Simulation summary

Task: estimate the DFT (r2SCAN) result for Ti$_{6}$Al$_{2}$C in Fm$\bar{3}$m, cubic.
Answer: volume 15.5 Å³/atom

Task: estimate the hybrid DFT (HSE06) result for InGa$_{3}$AlN$_{5}$ in R3m, rhombohedral (-1.6% (0001) biaxial strain).
Answer: volume 11.7 Å³/atom

Q: What does PET-OMat-S (machine-learned potential) give for HfSbBi in P4/nmm?
A: The volume is 26.4 Å³/atom.

Q: What does DFT (r2SCAN) give for Ra$_{2}$LaBiO$_{6}$ in R$\bar{3}$, rhombohedral?
A: The volume is 17.6 Å³/atom.

Q: What does BEEF-vdW give for NiNbTe in P3m1?
A: The volume is 18.5 Å³/atom.

Task: estimate the GFN1-xTB (tight binding) result for Al3PAs2 in I-4m2 (+1.6% biaxial strain in the (110) plane).
Answer: volume 21.8 Å³/atom

Q: What does MS-B86bl give for BaCaAu2Ag2 in P-3m1 (at 2 GPa)?
A: The volume is 25.1 Å³/atom.

In experiments on TiPtSn (F-43m), the volume is 19.48 Å³/atom (diffraction).
Q: What does LAK give for half-Heusler TiPtSn?
A: The volume is 20.4 Å³/atom.

As measured, Ca3Ga3Si2TaO14 (P321) has a volume of 12.35 Å³/atom (diffraction).
Q: What does PBE0 give for CTGS (Ca$_{3}$Ga$_{3}$Si$_{2}$TaO$_{14}$)?
A: The volume is 12.4 Å³/atom.

Q: What does DFT-LDA give for SiGe in P3m1, trigonal?
A: The volume is 21.1 Å³/atom.

Q: What does DFT (PBEsol) give for Ga$_{3}$In$_{2}$As$_{4}$Sb in Imm2, orthorhombic?
A: The volume is 26.0 Å³/atom.

Task: estimate the SCAN0 result for AgCuCdSiSe$_{4}$ in I$\bar{4}$, tetragonal.
Answer: volume 23.7 Å³/atom

Q: What does DFT (r2SCAN) give for ZrTi₂AgN in P4/mmm (+2% uniaxial deformation along [110])?
A: The volume is 15.5 Å³/atom.

Task: estimate the DFT (r2SCAN) result for Co2NiGe2 in R3m (at 8 GPa).
Answer: volume 11.3 Å³/atom

Task: estimate the optB88-vdW result for CsSrInI$_{6}$ in P312, trigonal (remark: doubtful: it relaxed to a cell whose proportions differ from the given one's by over 8%).
Answer: volume 50.7 Å³/atom

Q: What does WC give for Li6NO5I in F-43m?
A: The volume is 10.9 Å³/atom.

Task: estimate the r2SCAN-L result for Cu4PtAl5 in P4/mmm.
Answer: volume 13.4 Å³/atom

Task: estimate the vdW-DF3-opt2 result for HfPt$_{2}$Se$_{6}$ in R$\bar{3}$, rhombohedral.
Answer: volume 22.9 Å³/atom

Q: What does r2SCAN+SOC give for PtCd$_{2}$ in Fm$\bar{3}$m, cubic?
A: The volume is 21.6 Å³/atom.

Task: estimate the r2SCAN+rVV10 result for PtGeS$_{2}$Se in C2/m, monoclinic.
Answer: volume 22.6 Å³/atom

Q: What does r2SCAN-L give for NbH in Cccm?
A: The volume is 10.4 Å³/atom.

Q: What does DFT (r2SCAN) give for YAsTe in P4/nmm, tetragonal (pressurized to 3 GPa)?
A: The volume is 24.3 Å³/atom.

Q: What does SOGGA give for Ca2IrAgC in P4/mmm?
A: The volume is 19.5 Å³/atom.

Q: What does LAK give for La$_{2}$Ni$_{2}$GeP in P$\bar{6}$m2, hexagonal?
A: The volume is 21.0 Å³/atom.

Task: estimate the PET-OMat-S (machine-learned potential) result for In$_{2}$Al$_{2}$N$_{3}$Sb in Pm, monoclinic.
Answer: volume 17.0 Å³/atom

In the lab, Fe3Si (Fm-3m) shows a volume of 11.34 Å³/atom (diffraction).
Q: What does DFT (r2SCAN) give for triiron silicide in I4/mmm, tetragonal (remark: doubtful)?
A: The volume is 11.1 Å³/atom.

Task: estimate the BEEF-vdW result for HfPtS2Se2 in P-3m1.
Answer: volume 24.9 Å³/atom

Q: What does DFT (r2SCAN) give for LiSi$_{2}$Sb$_{3}$ in Imm2, orthorhombic?
A: The volume is 27.9 Å³/atom.

Task: estimate the DFT (r2SCAN) result for WHfNbO6 in P312.
Answer: volume 11.5 Å³/atom

In experiments on SrSiO3 (C2/c), the volume is 14.92 Å³/atom (293 K, diffraction).
Q: What does AFQMC give for cubic perovskite strontium metasilicate?
A: The volume is 9.8 Å³/atom.

Task: estimate the optB86b-vdW result for SrCaSn$_{4}$Se$_{6}$ in C2/m, monoclinic.
Answer: volume 27.7 Å³/atom

Task: estimate the DFT-LDA result for Ge4S2SeTe in Cm.
Answer: volume 21.5 Å³/atom